Compound, Space group, Case, Method, Remark, Result
c-BN, -, interstitial hydrogen, "r2SCAN, against HSE06's band edges", -, "defect's donor level, below the conduction-band bottom 1.77 eV; defect's acceptor level, above the valence-band top 4.03 eV; defect's deepest level, from the nearer band edge 1.77 eV; formation energy of interstitial H⁺ at the valence-band top 2.02 eV"
MnAs2O4, No. 14, -, r2SCAN+U, -, largest atomic moment 4.07 μB; magnetisation 0.00 T; lead of parallel spins over the best other order -50 meV per magnetic atom
ordered NaBa1.5Sr1.5CaB3N6, No. 2, -, "an estimate of Ce³⁺'s light (PBEsol ΔSCF and a learned potential's force constants, scaled to measurement)", -, estimated energy of Ce³⁺'s 5d-4f emission 2.26 eV
GdIn3Ga8F36, No. 147, -, r²SCAN, the magnetic order is undecided, net magnetic moment 0.15 μB per atom